DFT results

With r²SCAN, we obtain for Ca2Ag3TaO6 (No. 12) a shear modulus G of 31.5 GPa, a Young's modulus (Y) of 85.9 GPa, a Poisson's ratio of 0.36, a volumetric mass density of 6.16 g/cc, a hydrostatic bulk modulus of 98.2 GPa and a universal anisotropic index of 5.8. Calculations on Mg3Rh4Al (No. 123) with r²SCAN yield a shear modulus G of 78.4 GPa, a Young's modulus (Y) of 199 GPa, a Poisson's ratio of 0.27, a volumetric mass density of 7.42 g/cc, a hydrostatic bulk modulus of 145 GPa and a universal anisotropic index of 0.08. Calculations on Sr4La2Sb3O2 (No. 139) with r2SCAN+rVV10 yield a shear modulus G of 29.8 GPa, a Young's modulus (Y) of 75.1 GPa, a Poisson's ratio of 0.26, a volumetric mass density of 5.33 g/cc, a hydrostatic bulk modulus of 51.8 GPa and a universal anisotropic index of 0.38. Calculations on C5H5N2NaO4 (No. 2) with r2SCAN+rVV10 yield a shear modulus G of 8.4 GPa, a Young's modulus (Y) of 22.4 GPa, a Poisson's ratio of 0.33, a volumetric mass density of 1.72 g/cc, a hydrostatic bulk modulus of 19.9 GPa and a universal anisotropic index of 8.6. Calculations on Nb2Ni7 (No. 12) with r²SCAN yield a shear modulus G of 91.8 GPa, a Young's modulus (Y) of 244 GPa, a Poisson's ratio of 0.33, a volumetric mass density of 9.27 g/cc, a hydrostatic bulk modulus of 236 GPa and a universal anisotropic index of 1.8. Calculations on ScTiNi2Sn2 (No. 160) with r²SCAN yield a shear modulus G of 57.3 GPa, a Young's modulus (Y) of 148 GPa, a Poisson's ratio of 0.29, a volumetric mass density of 6.82 g/cc, a hydrostatic bulk modulus of 118 GPa and a universal anisotropic index of 0.12. With r²SCAN, we obtain for TiMnCo2 (P4/mmm) a shear modulus G of 108 GPa, a Young's modulus (Y) of 267 GPa, a Poisson's ratio of 0.24, a volumetric mass density of 7.34 g/cc, a hydrostatic bulk modulus of 169 GPa and a universal anisotropic index of 0.20. With r²SCAN, we obtain for Zr2Fe2Zn (No. 71) a shear modulus G of 46.6 GPa, a Young's modulus (Y) of 124 GPa, a Poisson's ratio of 0.32, a volumetric mass density of 7.22 g/cc, a hydrostatic bulk modulus of 117 GPa and a universal anisotropic index of 0.79. With r²SCAN, we obtain for Ca2ZnIrO6 (No. 12) a shear modulus G of 50.2 GPa, a Young's modulus (Y) of 136 GPa, a Poisson's ratio of 0.35, a volumetric mass density of 6.19 g/cc, a hydrostatic bulk modulus of 149 GPa and a universal anisotropic index of 0.49. With r²SCAN, we obtain for ZrMnPt6 (No. 123) a shear modulus G of 93.6 GPa, a Young's modulus (Y) of 247 GPa, a Poisson's ratio of 0.32, a volumetric mass density of 17.5 g/cc, a hydrostatic bulk modulus of 231 GPa and a universal anisotropic index of 0.34. Experimentally, HfTiO4 (Pbcn) has a density of 7.21 g/cm³. Experimentally, HfTiO4 (columbite-type (alpha-PbO2), disordered cations, Pbcn) has a bulk modulus of 147 GPa (ceramic, 300 K, high-pressure x-ray diffraction). Calculations on HfTiO4 (No. 65) with r²SCAN yield a shear modulus G of 114 GPa, a Young's modulus (Y) of 294 GPa, a Poisson's ratio of 0.29, a volumetric mass density of 7.01 g/cc, a hydrostatic bulk modulus of 229 GPa and a universal anisotropic index of 1.7. With r²SCAN, we obtain for Fe3Rh4Cu (No. 166) a shear modulus G of 92.3 GPa, a Young's modulus (Y) of 242 GPa, a Poisson's ratio of 0.31, a volumetric mass density of 10.1 g/cc, a hydrostatic bulk modulus of 216 GPa and a universal anisotropic index of 0.79.